Computed values

PET-OMat-S (machine-learned potential) predicts that Fe_Ti in Ti2Ag (I4/mmm) (substituted fraction x = 1/18) has a substitution energy of 0.94 eV.

DFT (PBEsol) predicts that V5Ru2 (C2/m) has a volume of 12.9 Å³ per atom.

r2SCAN meta-GGA gives DyNi2Si2 (I4/mmm) a formation energy of -0.82 eV per atom.

rVV10 predicts that In5Ga3Se4S4 (P3m1) has a lattice constant a of 3.925 Å and a lattice constant c of 32.39 Å.

r2SCAN meta-GGA predicts that neutral Vac_Cu (next to 3 Ag, 5 Co and 4 Cu) in Co3Ag2Cu3 (Cm) (24-atom supercell) has a density of states within about 0.4 eV of the Fermi level of 0.572 states/eV per atom, a spin polarisation near the Fermi level of -51.44 %, a net spin moment of the cell of 17.11 μB and a largest spin moment on one atom of 1.986 μB.

PET-OMat-S (machine-learned potential) predicts that Y4Co3NiSn2 (Cm) has a volume of 20.3 Å³ per atom.

r2SCAN meta-GGA gives BeTe (F-43m) a shear modulus (Hill average) of 42.69 GPa, a Young's modulus (Hill average) of 103.3 GPa, an elastic constant C11 of 101.3 GPa, an elastic constant C12 of 38.29 GPa, an elastic constant C44 of 52.32 GPa and a Poisson's ratio (Hill average) of 0.210. Measurements on BeTe (F-43m) find a C11 of 89 GPa (film, Raman frequencies of folded acoustic phonons).

optB86b-vdW gives wolframite InNbO4 (001) (7.7 Å thick film) (remark: doubtful: it includes the strain energy of another functional's geometry) a surface energy of 1.50 J/m².

vdW-DF3-opt2 gives CaGeO3 (11-20) (R-3) (5.2 Å thick film) an ionization potential of 6.29 eV.

r2SCAN meta-GGA gives U2PtC2 (110) (I4/mmm) (7.4 Å thick film) a density of states within about 0.2 eV of the Fermi level of 1.133 states/eV per atom, a spin polarisation near the Fermi level of 71.45 % and a largest spin moment on one atom of 1.924 μB.

B1WC predicts that Ag_Cu in YScCu2O4 (P-3m1) (substituted fraction x = 1/8) has a theoretical widest gap near the Fermi level of 3.663 eV and a theoretical gap between filled and empty levels of 3.663 eV.

PET-OMat-S (machine-learned potential) predicts that Hf2PdNi3Al2 (P3m1) has a volume of 15.1 Å³ per atom.

r2SCAN meta-GGA gives Na2LaSbTe2S2 (P2/m) a bulk modulus of 33 GPa.

r2SCAN meta-GGA gives Au_Bi in Mg3Rh3Bi (R-3m) (substituted fraction x = 1/4) a substitution energy of -0.30 eV.

DFT-LDA gives CsRbZn2P2 (11-20) (P-3m1) (4.1 Å thick film) a theoretical smallest direct gap of 1.129 eV.

r2SCAN meta-GGA gives a neutral N interstitial in CsCl-type CaPd (Pm-3m) (32-atom cell) a largest shift of a host atom of 0.367 Å.

PET-MAD-S 1.6 (machine-learned potential) gives B_C in Ti3C2Si (P6_3/mmc) (substituted fraction x = 1/16) a substitution energy of 1.44 eV.

SOGGA predicts that NaLi2Rh3S6 (R-3) has a mean electron effective mass of 0.38 electron masses.

PET-MAD-S 1.6 (machine-learned potential) predicts that Ti3PN (Cmcm) has a formation energy of -1.55 eV per atom.

vdW-DF2 gives BaLaAgS3 (010) (P2_1/m) (6.4 Å thick film) an ionization potential of 4.66 eV.

N12-SX predicts that neutral Sn_i in Ca2SnSe4 (Cmmm) (28-atom supercell) has a theoretical widest gap near the Fermi level of 0.589 eV and a theoretical gap between filled and empty levels of 0.000 eV.

DFT (PBEsol) gives the (001) surface of CdGeO3 (C2/c) (5.3 Å film) a theoretical band gap of 1.39 eV.

DFT-LDA gives Na_Nb in cubic double perovskite Sr2AlNbO6 (substituted fraction x = 1/4) (remark: doubtful: the moment doesn't fit the electron count, so bands are partly filled on this k-mesh) a net spin moment of the cell of 2.995 μB and a largest spin moment on one atom of 0.259 μB.

HSE06 hybrid DFT gives neutral Vac_As in CsAsH2 (Cm) (48-atom supercell) a largest spin moment on one atom of 0.016 μB.

DFT-LDA gives Ni2Cu4Al (R3m) a density of states within about 0.2 eV of the Fermi level of 0.634 states/eV per atom and a largest spin moment on one atom of 0.197 μB.

r2SCAN meta-GGA predicts that Ti2VFe (P4/mmm) has a formation energy of -0.05 eV per atom.

TM predicts that MgLa3Al (001) (Cmcm) (10.9 Å thick film) has a density of states within about 0.2 eV of the Fermi level of 1.058 states/eV per atom.

HSE06 hybrid DFT gives CrGaAl2 (I4/mmm) a density of states within about 0.4 eV of the Fermi level of 0.237 states/eV per atom and a largest spin moment on one atom of 3.464 μB.

HSE06 hybrid DFT predicts that Si substituting for Ga (next to 2 As and 2 P) in Ga5P2As2Sb (C2) (1 in 15) has a theoretical widest gap near the Fermi level of 1.508 eV and a theoretical gap between filled and empty levels of 0.000 eV.

r²SCAN+rVV10 predicts that In_Ge in GeO2 (Ama2) (substituted fraction x = 1/12) has a net spin moment of the cell of 1 μB and a largest spin moment on one atom of 0.760 μB.

DFT (PBEsol) predicts that LaTeCl (P4/nmm) has a lattice constant a of 4.477 Å, a lattice constant c of 8.203 Å, a density of 6.100 g/cm³, a mean distance to the nearest neighbour of 3.074 Å and a mean distance from La to its 9 nearest neighbours of 3.163 Å. Experiment gives it a = 4.517, c = 8.274 Å (X-ray diffraction).

HSE06 hybrid DFT predicts that Ti3Cu2Al4 (010) (C2/m) (8.5 Å thick film) has a work function of 4.52 eV.